DFT-r2SCAN predicts that Be4MnSc (space group F-43m, #216) (spin polarisation off) has a G-modulus of 84 GPa and a Young's modulus of 208 GPa.
r2SCAN+U gives Cl6ReV (space group P312, #149) a maximum on-site magnetic moment of 2.40 μB, a saturation magnetization of 0.00 T and a magnetic energy difference ΔE = E_other − E_FM (lowest-energy other order) of -44 meV per magnetic atom.
r2SCAN+rVV10 predicts that Br5KLi4 (space group Cmc21, #36) has an enthalpy of formation of -1.74 eV per atom.
DFT-PBE predicts that MgSc2Zn2 (space group P4/mbm, #127) has an enthalpy of formation of -0.29 eV per atom.
DFT-r2SCAN predicts that MgCN2 (space group P63/mmc) has an enthalpy of formation of -0.75 eV per atom. Experimentally, MgCN2 (R-3m) has a formation enthalpy of -60.3 kcal/mol, or -0.654 eV/atom (298 K).
DFT-r2SCAN predicts that Ra2BaTeO6 (space group C2/m) has a calculated minimum vertical gap between the valence and conduction bands of 4.18 eV.
DFT-PBE predicts that B4SiV4 (space group Immm, #71) has a net magnetization of 0.00 Bohr magnetons per atom.
DFT-PBE gives AgF2OTl (space group Pnma, #62) a crystal density of 7.75 g/cc, a decomposition energy (negative if stable) of 11 meV/atom, a cohesive energy per atom of 3.08 eV per atom and a DOS(E_F) of 0.16 per eV per atom.
DFT-PBE gives GaO4P (space group C2, #5) a crystal density of 3.52 g/cc, a decomposition energy (negative if stable) of 122 meV/atom and a cohesive energy per atom of 5.08 eV per atom. When GaO4P (trigonal (quartz form), P3121) is measured, the density is 3.54 g/cm³ (X-ray density).
DFT-r2SCAN gives LuO4Ru (space group C2/c, #15) a crystal density of 8.26 g/cc, a decomposition energy (negative if stable) of 136 meV/atom and a cohesive energy per atom of 5.80 eV per atom.
r2SCAN+U gives Na2Mn3F12 (space group R-3) an atomic volume of 12.5 Å3/atom.
PBEsol+U+V (U and V by linear response) gives rhombohedral perovskite CoLaO3 (element: Co) a PBEsol+U+V max. site moment of 0.12 μB.
r2SCAN+rVV10 with independent particles and HSE06's gap, where absorption reaches 1 per μm predicts that Cs2HfLi2Te4 (space group C222, #21) (gap: HSE06, wavelength: 589, thickness: 500) (remark: by direct transitions alone, 0.59 eV above the indirect gap) has an E(α = 1 μm⁻¹) of 3.09 eV.
r2SCAN+U gives FeMg2O6Ru (space group R3, #146) an enthalpy of formation of -2.08 eV per atom.
DFT-r2SCAN gives NdThOs3Si3 (space group P4/nmm) (no spin) a bulk modulus B of 127 GPa.
DFT-r2SCAN gives OsReBr6 (space group P-31m) an enthalpy of formation of -0.24 eV per atom.
r2SCAN+U gives Li2MnO4Si (space group P21, #4) an atomic volume of 10.7 Å3/atom. Experimentally, Li2MnO4Si (Pmn21) has a volume of 10.52 Å³/atom (295 K, diffraction).
DFT-PBE predicts that CsGdS2 (space group R-3m, #166) has a net magnetization of 0.00 Bohr magnetons per atom.
DFT-r2SCAN predicts that B6CaNi12 (space group R-3m, #166) has a net magnetization of 0.00 Bohr magnetons per atom.
DFT-HSE06 predicts that Cs2KTlBr6 (space group Fm-3m) has a calculated E_g of 2.60 eV.
r2SCAN+U predicts that BeMnAl2O6 (space group P-1) has a bulk modulus B of 224 GPa.
DFT-r2SCAN predicts that GdKS6Sc4 (space group P-3m1, #164) has an atomic volume of 20.1 Å3/atom.
r2SCAN+rVV10 gives Al2HgPoTe3 (space group Cm, #8) an atomic volume of 32.8 Å3/atom.
r2SCAN+rVV10 predicts that Cl2FSnTl (space group Imm2, #44) has an enthalpy of formation of -1.58 eV per atom.